Calculated properties

[MS-PBEl] Ga-Sn compound GaSn₂ [No. 12]: calculated energy gap = 0.00 eV
[GW (G0W0@r2SCAN)] Ba₃MgO₄ (barium magnesium oxide) [No. 167]: calculated energy gap = 3.43 eV
[r2SCAN+D4] LaCuZnAl2 [I-4m2], on the lattice of LaAuZnAl2: calculated energy gap = 0.00 eV
[HSE] ordered NaInSe₁.₅Te₀.₅ [No. 5]: calculated energy gap = 2.27 eV
[HSE] RbNbSe₃ (rubidium niobium selenide) [No. 36], under biaxial strain of +2% in the (001) plane: calculated energy gap = 0.57 eV
[AM05] Ta-Ga compound TaGa [No. 63]: calculated energy gap = 0.00 eV
[HSE] Sc₂GaC (scandium gallium carbide) [No. 160], using the Ti₂GaC cell parameters: calculated energy gap = 0.00 eV
[HSE] cubic calcium metasilicate perovskite: calculated energy gap = 5.90 eV
[HSE] Ti₂N₂O [No. 139], using the Zr₂N₂O cell parameters: calculated energy gap = 1.85 eV
[CAM-B3LYP] ordered SrSe₀.₂₅Te₀.₇₅ [No. 65], using the Ba₄SeTe₃ cell parameters: calculated energy gap = 5.32 eV
[TASK] Mg-Pd-Al compound Mg₂Pd₂Al [No. 71], uniaxial strain ∥ [001]: +0.5%: calculated energy gap = 0.00 eV
[rVV10] Mn₃LiS₄F₂ [No. 164], uniaxial strain ∥ [112̄0]: -2%: calculated energy gap = 0.00 eV
[AM05] Cu-Co-Pt-Ni compound Cu₂Co₂PtNi [No. 123], under biaxial strain of +1% in the (001) plane: calculated energy gap = 0.00 eV
[HSE] Nb₂Ta₂CN [No. 156], under biaxial strain of -2% in the (112̄0) plane: calculated energy gap = 0.00 eV
[LAK] Pt-Ag-Au compound Pt₂Ag₃Au₃ [No. 69]: calculated energy gap = 0.00 eV
[AM05] AlB₂N₃ [No. 156], uniaxial strain ∥ [112̄0]: -0.5%: calculated energy gap = 2.93 eV
[HSE] double perovskite TaScBa₂O₆ [No. 225]: calculated energy gap = 4.67 eV; vs experiment: band gap = 4.66 eV (powder, diffuse reflectance)
[SOGGA] Sc-Zr-Mo compound ScZrMo₄ [No. 216]: calculated energy gap = 0.00 eV
[HSE] Ga₂MgGeN₄ [No. 6], using the MgAl₂GeN₄ cell parameters: calculated energy gap = 3.27 eV
[HSE] Hf-Ru-Co-Zn compound HfRuCoZn [No. 216]: calculated energy gap = 0.00 eV
[HISS+SOC] TaRu2 [I4/mmm]: calculated energy gap = 0.00 eV
[RS-DDH] Mg3HfTi2N6 [C2/m]: calculated energy gap = 1.42 eV
[GGA-PBEsol] Bi₁₂SnO₂₀ (bismuth tin oxide) [No. 197]: calculated energy gap = 2.24 eV; vs experiment: band gap = 2.86 eV (powder, 295 K, diffuse reflectance)
[r2SCANh] aluminum monotelluride [No. 166], under biaxial strain of +1.5% in the (0001) plane: calculated energy gap = 1.66 eV
[GW (G0W0@HSE06)] KTlS3 [Cmc21], +2.25% shear strain between [001] and [010]: calculated energy gap = 2.26 eV
[r²SCAN] anti-ThCr2Si2-type BiGd₂O₂, uniaxial strain ∥ [001]: +0.5%: calculated energy gap = 0.00 eV
[v2-sregTM] Zr₃S₄Te₂ [No. 164]: calculated energy gap = 0.00 eV
[r2SCAN+rVV10] IrAgCu3 [Cm]: calculated energy gap = 0.00 eV
[SCAN0] InGaN2 [P-4m2], -2% biaxial strain in the (100) plane: calculated energy gap = 2.27 eV; vs experiment: In0.5Ga0.5N (alloy, wurtzite, P63mc): band gap = 1.75 eV (film, 295 K, optical absorption)
[rev-vdW-DF2] Li3TaO4 [C2/m]: calculated energy gap = 2.78 eV; vs experiment: Li3TaO4 (alloy, Fm-3m): band gap = 4.65 eV
[HSE] TaZr₂C₂N [No. 139]: calculated energy gap = 0.00 eV
[GGA-PBEsol] c-boron phosphide, under biaxial strain of -1.2% in the (111) plane: calculated energy gap = 1.02 eV; vs experiment: unstrained BP (zinc blende, F-43m): band gap = 2.0 eV